Benchmark for wurtzite-derived Zn2PN3

Band gap. Calculations give 4.42 eV with GW (G0W0 from r2SCAN), 4.62 eV with DSH, 4.04 eV with PBEsol with ACBN0's U's, on the r2SCAN structure, 2.72 eV with MS-PBEl, 3.20 eV with r2SCAN+D3, 3.12 eV with DFT (r2SCAN), 4.71 eV with evGW0, 4.17 eV with hybrid DFT (HSE06), 3.81 eV with mBJ, 3.09 eV with SCAN, 2.49 eV with DFT (PBE), 4.23 eV with GLLB-SC, on the r2SCAN structure, 4.89 eV with PBE0 and 2.67 eV with DFT (PBEsol). Experiment gives 3.7 eV (powder, diffuse reflectance), 3.8 eV (powder, 295 K, diffuse reflectance) and 4.2 eV (powder, N K-edge X-ray emission and absorption spectroscopy).